Simulation summary

Crystal; Space group; Case; Functional; Remark; Result; expt.
K2NiF4-type Sr2SnO4; I4/mmm, tetragonal; -0.5% (001) biaxial strain; PBEsol+D3; -; directional harmonic mean hole mass ⟨1/mh*⟩⁻¹ 1.311 m_e; -
LiAlH4; P-43m, cubic; -; PBE; -; cell volume per atom 11.2 Å3/atom; LiAlH4 (P21/c): volume = 11.47 Å³/atom (diffraction)
ordered Mg0.25Cd0.5Zn0.25S; Pmmm, orthorhombic; at 9 gigapascals; PBE; -; cell volume per atom 17.4 Å3/atom; -
Ba2LaTaO6; P4/mmm, tetragonal; -; revPBE; doubtful: it includes the strain energy of another functional's geometry; formation enthalpy -2.80 eV per atom; -
SnGe; I-4m2; +2% uniaxial strain along [110]; LDA; -; "D(EF) 0.449 states/eV per atom; Fermi velocity averaged over the Fermi surface 12.61 10⁵ m/s; axial stress under uniaxial loading (tensile positive) 2.179 GPa"; -
SnSi5C6; P3m1; -1% uniaxial strain along [1-100]; PBEsol; -; cell volume per atom 11.1 Å3/atom; -
TaSnS2Se2; P3m1, trigonal; -2.4% (0001) biaxial strain; optB88-vdW; doubtful; energy relative to the unstrained structure 13.12 meV per atom; -
ordered Hg0.5Zn0.5S; P3m1, trigonal; -; SevenNet-0 (machine-learned potential); -; stiffness matrix element C44 14.86 GPa; -
wurtzite AlN; -; at 10 gigapascals; CHGNet 0.3.0+D3(BJ) (machine-learned potential); -; cell volume per atom 9.9 Å3/atom; AlN (P63mc) at ambient pressure: volume = 10.43 Å³/atom (diffraction)
CoCuAl; I4mm, tetragonal; fixed CoAgAl cell; PBE; doubtful; near-Fermi-level density of states (DOS, window half-width ≈ 0.2 eV) 0.597 states/eV per atom; -
hcp Cd; P63/mmc; -; PBEsol; -; "near-Fermi-level density of states (DOS, window half-width ≈ 0.2 eV) 0.214 states/eV per atom; Fermi velocity averaged over the Fermi surface 14.48 10⁵ m/s"; -
ordered Sn0.5Ge0.5O2; Cmmm, orthorhombic; under uniaxial strain of +1.5% in the [100] direction; PBEsol; without LO-TO splitting; top zone-centre optical mode 762 cm⁻¹; -
MgZn2Te3; Imm2, orthorhombic; +2% (001) biaxial strain; PBEsol; -; cell volume per atom 30.1 Å3/atom; -
AgSbSeTe; P3m1, trigonal; -1% (0001) biaxial strain; HSE06@PBE; -; calculated Eg 0.56 eV; -
ordered Sn1.5GeSi0.5N4; Pm, monoclinic; under uniaxial strain of +1.5% in the [100] direction; SevenNet-l3i5 (machine-learned potential); -; cell volume per atom 14.5 Å3/atom; -
rock-salt TaC; -; -; PBE; -; "near-Fermi-level density of states (DOS, window half-width ≈ 0.2 eV) 0.320 states/eV per atom; Fermi velocity averaged over the Fermi surface 9.473 10⁵ m/s; ΔE relative to P-62m -492.9 meV per atom; Voigt–Reuss–Hill shear modulus 220.5 GPa; VRH-averaged elastic modulus E 540.8 GPa"; shear modulus = 220 GPa (B1, 300 K), Young's modulus = 560 GPa
WNi; P4/mmm; +1.6% biaxial strain in the (001) plane, other dimensions held; rSCAN; -; "near-Fermi-level density of states (DOS, window half-width ≈ 0.2 eV) 0.852 states/eV per atom; Fermi velocity averaged over the Fermi surface 4.275 10⁵ m/s; energy relative to the unstrained structure 12.67 meV per atom; average in-plane stress (tensile positive) 9.698 GPa"; -
rock-salt SnTe; -; -1% (001) biaxial strain; PBEsol; -; cell volume per atom 30.5 Å3/atom; unstrained SnTe (Fm-3m): volume = 31.11 Å³/atom (diffraction)
RhCu5Al6; Pmmm, orthorhombic; -; MACE-MPA-0 (machine-learned potential); without LO-TO splitting; top zone-centre optical mode 333 cm⁻¹; -
CoPd; R-3m, rhombohedral; +1.5% (10-10) biaxial strain; WC; -; magnetic moment 1.09 μB/atom; unstrained CoPd (phase not stated): saturation moment per atom = 1.16 μB
Ta4WTi2C7; Cm; -; r²SCAN+rVV10; -; near-Fermi-level density of states (DOS, window half-width ≈ 0.4 eV) 0.298 states/eV per atom; -
In2AuBi; F-43m; on the lattice of Li2AuBi; PBEsol; -; near-Fermi-level density of states (DOS, window half-width ≈ 0.2 eV) 0.411 states/eV per atom; -
ordered Sn0.25Ge0.75; P-6m2, hexagonal; -; GFN1-xTB (tight binding); -; cell volume per atom 26.3 Å3/atom; -
γ′-Fe4C; -; moments aligned ferromagnetically; PBE; -; "unit-cell parameter a 3.765 Å; volumetric mass density 7.323 g/cm³; avg. NN distance rNN 2.039 Å"; -
beta-quartz SiO2; -; -; SevenNet-l3i5 (machine-learned potential); -; ΔE relative to C2/c 8.40 meV per atom; -
ordered In0.375Ga0.625Se; -; 2D slab; r²SCAN+D3(BJ); doubtful; directional harmonic mean hole mass ⟨1/mh*⟩⁻¹ 7.016 m_e; -
ScZnAlO4; R3m, rhombohedral; -; PW91; -; cell volume per atom 11.1 Å3/atom; -
CaTi2S4; Imma, orthorhombic; -; PET-OMat-S (machine-learned potential); -; elastic-constant Debye temperature TD 387.9 K; -
ordered Hg0.25Cd0.75S0.5Se0.5; P3m1, trigonal; (0001) in-plane biaxial strain of +3%, no out-of-plane cell relaxation; PBE; -; "energy relative to the unstrained structure 16.47 meV per atom; average in-plane stress (tensile positive) 2.902 GPa"; -
cristobalite-type BAsO4; -; +2% (110) biaxial strain; PET-MAD-S 1.6+D3(BJ) (machine-learned potential); -; cell volume per atom 11.6 Å3/atom; unstrained BAsO4 (I-4): volume = 11.26 Å³/atom (diffraction)
AlBNAs; R3m, rhombohedral; -0.75% (0001) biaxial strain; HSE06@PBE; -; calculated direct band gap 1.400 eV; -
ordered W0.25Mo0.75S2; Imm2, orthorhombic; +1% (010) biaxial strain; PBE+D3(BJ); -; cell volume per atom 17.6 Å3/atom; -